DFT results

HSE06 predicts that a Ge atom occupying an As lattice site in As4SnSr3 (Pnma) (Wyckoff position 8d at (0.13, 0.53, 0.96)) has a (+/0) thermodynamic transition level above the valence band edge of 0.05 eV, a (+/0) thermodynamic transition level below the conduction band edge of 1.10 eV, a (0/-) thermodynamic transition level above the valence band edge of 0.28 eV and a (0/-) thermodynamic transition level below the conduction band edge of 0.87 eV.

HSE06 predicts that FeMg3O6 (R-3) has a calculated band-gap energy of 0.21 eV.

HSE06 gives Br8ClNb2 (P-1) a calculated minimum direct band gap of 0.71 eV.

r2SCAN+rVV10 gives Li2B2O4(OH)4 (P21/c) (at 300 K) a phononic part of the thermal conductivity for heat flow along the crystallographic a axis of 2.6 W m⁻¹ K⁻¹.

r2SCAN gives IrMg3Si3 (C2/m) an Ir-site Vzz of -18.5 ×10²¹ V/m², an EFG asymmetry (Ir) of 0.61, a size of the Ir NMR quadrupolar coupling CQ of 366 MHz and a maximum iridium nuclear quadrupole resonance (NQR) frequency of 194 MHz.

r2SCAN+rVV10 predicts that Br6HgPaTl2 (P1) has a Hg-site Vzz of -5.95 ×10²¹ V/m², an EFG asymmetry (Hg) of 0.11, a size of the Hg NMR quadrupolar coupling CQ of 55.7 MHz and a maximum mercury nuclear quadrupole resonance (NQR) frequency of 27.9 MHz.

r2SCAN with HSE06 band edges predicts that a vanadium atom occupying a U lattice site in Ba2CaO6U (C2/m) (at the allowed chemical potentials that minimize its formation energy) has a formation energy for EF in the middle of the band gap of 1.49 eV.

r2SCAN gives the 193Ir Mössbauer spectrum of VWIr2 (Cmmm) an iridium quadrupole splitting Δ of 0.82 mm/s, an Ir-site Vzz of 5.02 ×10²¹ V/m² and an EFG asymmetry (Ir) of 0.62.

r2SCAN with spin–orbit coupling predicts that VNi2Pt (I4/mmm) has an orbital magnetic moment of vanadium with spins along c of 0.027 μ_B.

r2SCAN+U gives α-titanium monoxide a ΔEf of -2.60 eV/atom. As measured, TiO (C2/m) has a formation enthalpy of -2.812 eV/atom (298 K, Kubaschewski thermochemical tables).

r2SCAN+rVV10 predicts that LiTe3 (P-3c1) has a ΔEf of -0.44 eV/atom.

r2SCAN with HSE06 band edges gives an O interstitial in hexagonal lanthanum oxide (at the allowed chemical potentials that minimize its formation energy) an energy of formation for net charge +2 with the electron chemical potential at the VBM of 0.60 eV.

r2SCAN+rVV10 with HSE06 band edges gives BiAlO3 (11-20) on top of yttrium tantalate (001) a conduction band offset Ec(BiAlO3) − Ec(YTaO4) of -1.62 eV.

r2SCAN predicts that the 197Au Mössbauer parameters of Au6SnZn8 (R-3) has a gold quadrupole splitting Δ of -1.14 mm/s, an Au-site Vzz of -10.2 ×10²¹ V/m² and an EFG asymmetry (Au) of 0.59.

r2SCAN+U gives CaNi2O10P2 (Fddd) an average Bader volume of Ca of 11.9 Å3, an average Bader volume of Ni of 8.8 Å3, an average Bader volume of P of 2.7 Å3 and an average Bader volume of O of 12.9 Å3.

r2SCAN predicts that Au2BaGe2 (I4/mmm) has an Au-site Vzz of -1.23 ×10²¹ V/m² and an EFG asymmetry (Au) of 0.00.

r2SCAN with spin–orbit coupling gives CoHf4Pd (P4/mcc) an orbital magnetic moment of cobalt with spins along c of 0.038 μ_B and an orbital moment μL of Co for spins parallel to the a axis of 0.025 μ_B.

r2SCAN with spin–orbit coupling predicts that CoFeMn14 (P4/mmm) has a magnetocrystalline anisotropy K of -0.85 MJ/m³ and a magnetocrystalline anisotropy energy of -0.073 meV per magnetic atom.

r2SCAN+rVV10 predicts that AlRb6S4 (P6_3mc) has an Al-site Vzz of 0.36 ×10²¹ V/m², an EFG asymmetry (Al) of 0.01, a size of the Al NMR quadrupolar coupling CQ of 1.27 MHz and a maximum aluminum nuclear quadrupole resonance (NQR) frequency of 0.382 MHz.

r2SCAN with HSE06 band edges predicts that a Ba-on-Mg antisite in norsethite barium magnesium carbonate (R-3c) (at the allowed chemical potentials that minimize its formation energy) (remark: further charges may be stable) has an energy of formation for net charge +1 with the electron chemical potential at the VBM of 0.91 eV, an energy of formation for net charge 0 with the electron chemical potential at the VBM of 2.10 eV and an energy of formation for net charge -1 with the electron chemical potential at the VBM of 7.40 eV.

r2SCAN shifted to the HSE06 gap gives Ce3Na4PmS8 (R-3m) (remark: 4f levels left out) an optical absorption edge at 1 μm⁻¹ (direct transitions only) of 2.90 eV, a calculated absorption onset relative to the band gap of 0.06 eV, an optical absorption edge at 10 μm⁻¹ (direct transitions only) of 5.34 eV, a 589 nm absorption coefficient due to k-conserving transitions of 0.00 per μm and a maximum theoretical PV efficiency for a 0.5-micrometer-thick absorber (direct absorption only) of 5.2 %.

r2SCAN+rVV10 with HSE06 band edges gives dicopper tin trisulfide (010) on top of lead selenide (110) (remark: this method missed its lab check) a conduction band offset Ec(Cu2SnS3) − Ec(PbSe) of 0.00 eV.

r2SCAN gives the 197Au Mössbauer parameters of AuBa6Pt3 (P2_1/m) a gold quadrupole splitting Δ of -0.63 mm/s, an Au-site Vzz of -5.92 ×10²¹ V/m² and an EFG asymmetry (Au) of 0.18.

r2SCAN+rVV10 gives C14H14IN3O2 (P-1) an average Bader charge of H of 0.04 e.